First-principles data

* orthorhombic SrMgSi (space group Pnma, no. 62), +1% strain applied along the [100] axis: revM11 theoretical minimum direct band gap 4.341 eV
* monoclinic NbHfPt2Te8 (space group C2/m, no. 12): HSE06 theoretical band gap 0.00 eV
* ScTiPbN (space group P-3m1), P-3m1 order with 17% unlike pairs: TM (remark: doubtful: it includes the strain energy of another functional's geometry) E_f -1.12 eV/atom
* rhombohedral Se7O6F30 (space group R-3, no. 148): rVV10 (remark: without LO-TO splitting) top zone-centre optical mode 690 1/cm
* trigonal BaMoPO6 (space group P-31c, no. 163), at the lattice parameters of BaMoAsO6: r²SCAN largest atomic spin magnetic moment 0.845 μB
* Cd4Mg2SeTe5 (space group Cm): N12 hole effective mass (harmonic mean over directions) 0.234 m_e
* rhombohedral KYIn2Cl6 (space group R3, no. 146), +1.5% shear deformation between [1-100] and [0001]: DD-RSH-CAM theoretical band gap 5.83 eV
* tetragonal SrZrSb (space group I4/mmm, no. 139), +3.6% (001) biaxial strain, out-of-plane dimension fixed: r²SCAN average nearest-neighbor distance 3.218 Å, smallest first-neighbour distance of antimony 3.120 Å, maximum first-shell Sb–neighbour separation r_max 3.788 Å
* CaAu4In2 (space group I4/mmm), -3% biaxial strain in the (100) plane, other dimensions held: GGA-PBEsol density of electronic states g(E) within roughly 0.2 eV on either side of the Fermi level 0.297 states/eV per atom, ΔE vs. the undeformed cell 26.73 meV per atom, direction-averaged in-plane stress σip (positive for tension) -7.666 GPa
* tetragonal Ta2MoSi2 (space group P4/mbm, no. 127): HSE06 theoretical band gap 0.00 eV
* Y3IrAl3SnGe (space group P-6), +1.5% uniaxial strain along [11-20], other dimensions held: GGA-PBEsol density of electronic states g(E) within roughly 0.2 eV on either side of the Fermi level 0.263 states/eV per atom, ΔE vs. the undeformed cell 2.175 meV per atom, axial stress under uniaxial loading (tensile positive) 2.260 GPa
* orthorhombic ordered Cd0.25Mg0.75Te (space group Pmm2, no. 25): MACE-MPA-0 (machine-learned potential) modulus of rigidity (Hill average) 11.79 GPa, Young's modulus (Voigt–Reuss–Hill average) 31.65 GPa, ν_VRH 0.343, longitudinal acoustic velocity (polycrystalline average) 3.455 km/s, transverse wave speed cT in a polycrystalline solid 1.690 km/s, elastic Debye temperature θD 172.8 K
* rhombohedral Zn2LaBiO6 (space group R-3, no. 148), +5.4% shear deformation between [11-20] and [1-100]: N12 conduction-band effective mass 0.52 m_e
* monoclinic Zn3Bi2S2Cl8 (space group C2/m, no. 12): rev-vdW-DF2+U conduction-band effective mass 0.75 m_e
* orthorhombic Nb3Ru5Co4 (space group Pmmm, no. 47): MACE-MPA-0 (machine-learned potential) lowest zone-center optical phonon frequency (negative if imaginary) 88.03 1/cm
* tetragonal EuAuZn2Ge (space group I4mm, no. 107): HSE06 lowest zone-center optical phonon frequency (negative if imaginary) 70.52 1/cm
* rhombohedral NiAu (space group R-3m, no. 166), at the lattice parameters of PdAu: AM05 net magnetization 0.25 μB per atom
* trigonal TiNbC (space group P-3m1, no. 164), P-3m1 configuration, 12% heteroatomic pairs: HSE06 theoretical band gap 0.00 eV
* tetragonal Bi3S3O2 (space group I4/mmm, no. 139): rev-vdW-DF2 cell volume per atom 20.8 A^3/atom [observed: volume 20.31 Å³/atom (diffraction)]
* monoclinic Zr2Ti3Ge4 (space group P21/c, no. 14), pressure: 4 GPa: r²SCAN density of electronic states g(E) within roughly 0.4 eV on either side of the Fermi level 0.569 states/eV per atom
* cubic K2NaFeBr6 (space group Fm-3m, no. 225): r²SCAN (remark: not the ground state) largest atomic spin magnetic moment 3.999 μB
* hexagonal W3GaC2 (space group P63/mmc, no. 194), under biaxial strain of -2.4% in the (0001) plane: HSEsol theoretical band gap 0.00 eV
* monoclinic Cs2CaMn2Te4 (space group C2/m, no. 12), under biaxial strain of +1.6% in the (010) plane: GGA-PBEsol largest atomic spin magnetic moment 3.951 μB, ΔE vs. the undeformed cell 2.276 meV per atom, direction-averaged in-plane stress σip (positive for tension) 0.683 GPa
* monoclinic Ba2Cu2Cr2TeS5 (space group Pm, no. 6): r²SCAN net magnetization 0.50 μB per atom
* Au4Hg3 (space group Immm): r²SCAN cell volume per atom 19.3 A^3/atom
* In3Y4BN8 (space group P3m1), at 10 GPa: LAK theoretical band gap 0.73 eV
* cubic MgBe3Se4 (space group P-43m, no. 215), under biaxial strain of -1.5% in the (001) plane: GFN1-xTB (tight binding) ΔE vs. the undeformed cell 3.501 meV per atom, direction-averaged in-plane stress σip (positive for tension) -2.017 GPa
* rhombohedral Cd5S3SeTe (space group R3m, no. 160), pressure: 4 GPa: SOGGA11 density of electronic states g(E) within roughly 0.2 eV on either side of the Fermi level 0.100 states/eV per atom
* SnGe4Se5 (space group C2/m): LDA (remark: doubtful: it includes the strain energy of another functional's geometry) E_f -0.30 eV/atom
* SnSi5C2 (space group Pmm2): SCAN+rVV10 theoretical band gap 0.00 eV
* tetragonal YHf4Mn5 (space group P4/mmm, no. 123): MVS density of electronic states g(E) within roughly 0.2 eV on either side of the Fermi level 1.173 states/eV per atom, spin polarization around the Fermi energy -43.68 %, largest atomic spin magnetic moment 3.697 μB
* rhombohedral CsInS2 (space group R-3m, no. 166): MACE-MPA-0 (machine-learned potential) C44 19.28 GPa, ν_VRH 0.303, longitudinal acoustic velocity (polycrystalline average) 3.870 km/s, transverse wave speed cT in a polycrystalline solid 2.056 km/s, elastic Debye temperature θD 226.0 K